Calculated properties

When ZrWSiN (R3m) is calculated with LDA, the formation enthalpy is -0.67 eV atom⁻¹.
When W<sub>2</sub>SSe<sub>3</sub> (#156) is calculated with GFN1-xTB (tight binding), the calculated band gap is 1.40 eV.
We ran r²SCAN on Sn<sub>2</sub>GaCuO<sub>6</sub> (#146) (remark: doubtful) and found that its mean density of states in a window of roughly ±0.2 eV centred on E<sub>F</sub> is 0.143 states/eV per atom.
We ran r²SCAN on SnAgAs (#131) (remark: doubtful: it includes the strain energy of another functional's geometry) and found that its formation enthalpy is 0.25 eV atom⁻¹.
When Ga<sub>4</sub>TeSe<sub>3</sub> (#156) is calculated with vdW-DF-cx, the formation enthalpy is -0.51 eV atom⁻¹.
We ran PBE+U on Sr4Co6SeO16 (Fmm2) and found that its formation enthalpy is -1.93 eV atom⁻¹.
When AuCa<sub>2</sub>N (#225) is calculated with LAK, the formation enthalpy is -0.33 eV atom⁻¹.
We ran r²SCAN on TiBaGe (#129) (-1.6% biaxial strain in the (001) plane) and found that its ε<sub>zz</sub> (z normal to the (001) plane) is 1.196 %.
When AlGaLu<sub>2</sub>O<sub>6</sub> (#8) is calculated with PBE, the electron band mass is 0.35 m_e.
We ran LDA on an atomically thin sheet of WSeTe (+0.75% uniaxial strain along a shortest lattice vector) (remark: doubtful) and found that its E<sub>vac</sub> − E<sub>CBM</sub> is 4.06 eV.
When Sc2Ge2Te5 (P-3m1) (-3.6% uniaxial strain along [0001]) is calculated with rev-vdW-DF2, the atomic volume is 28.0 A^3/atom.
We ran PET-OMat-S (machine-learned potential) on GeSi<sub>5</sub> (#44) (at 8 GPa) (remark: without LO-TO splitting) and found that its highest phonon wavenumber at q = 0 (without LO–TO splitting) is 541 cm⁻¹.
We ran PBE on HfGeO<sub>4</sub> (#115) and found that its formation enthalpy is -2.32 eV atom⁻¹.
We ran PBE on VNbCrN<sub>3</sub> (#174) and found that its mean density of states in a window of roughly ±0.4 eV centred on E<sub>F</sub> is 0.384 states/eV per atom, its spin polarization around the Fermi energy is 51.73 % and its largest atomic spin magnetic moment is 1.471 μB.
We ran PBEsol on In<sub>2</sub>BAlN<sub>4</sub> (#6) and found that its density is 5.744 g/cc, its average nearest-neighbor distance is 1.782 angstrom, its cell length a is 5.449 angstrom, its unit cell dimension b is 3.240 angstrom, its lattice constant c is 5.595 angstrom and its interaxial angle β in the conventional cell is 108.8 deg.
We ran PBEsol on NbW3Mo2 (Amm2) (+2.25% uniaxial strain along [010]) (remark: doubtful: the k-mesh, or the interpolation on it, may be too coarse) and found that its mean density of states in a window of roughly ±0.2 eV centred on E<sub>F</sub> is 0.445 states/eV per atom.
We ran PBEsol on B2 FeCo and found that its net spin moment is 2.21 μB per atom. Experiment gives it a saturation moment per atom of 2.35 μB (CsCl type (B2), atomically ordered).
We ran optB88-vdW on Mo<sub>3</sub>WS<sub>3</sub>Te<sub>5</sub> (#8) (+1.2% shear strain between [010] and [001]) and found that its directional harmonic mean hole mass ⟨1/m<sub>h</sub>*⟩⁻¹ is 1.960 m_e.
When SnLi<sub>8</sub>O<sub>6</sub> (#185) is calculated with LDA (remark: without LO-TO splitting), the highest phonon wavenumber at q = 0 (without LO–TO splitting) is 723 cm⁻¹.
We ran GW (G0W0 from PBE) on TiPbO<sub>2</sub>S (#99) and found that its calculated band gap is 2.38 eV.
We ran PET-OMat-S (machine-learned potential) on NiCoGe<sub>2</sub>Si<sub>2</sub> (#166) (+3.38% shear strain between [1-100] and [0001]) and found that its energy relative to the unstrained structure is 2.021 meV atom⁻¹ and its σ<sub>shear</sub> is 1.362 GPa.
We ran PBE on Al<sub>3</sub>CoNbTi (#38) and found that its mean density of states in a window of roughly ±0.2 eV centred on E<sub>F</sub> is 0.734 states/eV per atom, its spin polarization around the Fermi energy is -12.54 % and its largest atomic spin magnetic moment is 0.736 μB.
We ran PET-OMat-S (machine-learned potential) on Na<sub>3</sub>PS<sub>4</sub> (#114) (at 3 GPa) and found that its atomic volume is 19.8 A^3/atom. Measurements on Na3PS4 (P-421c) at ambient pressure find a volume of 21.44 Å³/atom (300 K, diffraction).
When In2Ga2P3Sb (Pm) is calculated with PBE, the average of the 4 shortest interatomic distances from the P site is 2.509 angstrom.
When Hf3Nb3C4 (P3m1) (on the lattice of Ti3Nb3C4) is calculated with LDA, the average nearest-neighbor distance is 2.127 angstrom and the average distance from the Hf site to its first coordination shell is 2.176 angstrom.
When Zn<sub>2</sub>MgO<sub>3</sub> (#44) (+1.8% shear strain between [001] and [100]) is calculated with HSE06@PBE, the calculated lowest direct band-gap energy E<sub>dir</sub> is 3.132 eV. Experiment gives Zn2MgO3 (alloy, P63mc) a band gap of 3.99 eV (film, optical transmission).
When Hf2Ti2AlN3 (P-3m1) (-0.75% biaxial strain in the (0001) plane) is calculated with PBEsol, the atomic volume is 12.1 A^3/atom.
When TiAl<sub>2</sub>CaO<sub>6</sub> (#123) is calculated with r²SCAN, the density is 4.151 g/cc, the average nearest-neighbor distance is 1.946 angstrom, the cell length a is 3.621 angstrom, the lattice constant c is 7.260 angstrom and the average of the 12 shortest interatomic distances from the Ca site is 2.671 angstrom.
We ran GFN1-xTB (tight binding) on SiGe<sub>7</sub> (#25) (remark: without LO-TO splitting) and found that its highest phonon wavenumber at q = 0 (without LO–TO splitting) is 310 cm⁻¹.
When SnSi7 (R3m) is calculated with r²SCAN, the atomic volume is 21.8 A^3/atom.
We ran PW91 on Cd<sub>3</sub>SrF<sub>8</sub> (#221) (at 8 GPa) and found that its atomic volume is 13.4 A^3/atom.
We ran PBEsol on thortveitite-type Mg2As2O7 (C2/m) (-1.5% biaxial strain in the (010) plane) and found that its calculated band gap is 3.26 eV.